Formula  Space group  Functional  Formation energy [eV per atom]  measured
monoclinic Ba3O13V4  #15  r2SCAN0  -2.97  -
gamma-tin(IV) nitride  -  MS2  0.13  -
orthorhombic Ba3N4Re  #31  r2SCAN  -0.88  -
cubic Ru2SiV  #225  r2SCAN0  -1.06  -
tetragonal BiHOSm2  #119  r2SCAN  -1.91  -
monoclinic CrNi3Pd4  #12  r2SCAN  0.00  -
monoclinic Br8Hg2K2Ni  #12  r2SCAN+U+rVV10  -0.99  -
Na4Al3Si3O12  P-43n  r2SCAN  -2.84  -
orthorhombic GaNY3  #63  r2SCAN  -1.09  -
C15 ErPt2  -  PBE0  -1.23  formation enthalpy -323.3 kJ/mol (powder, direct synthesis calorimetry)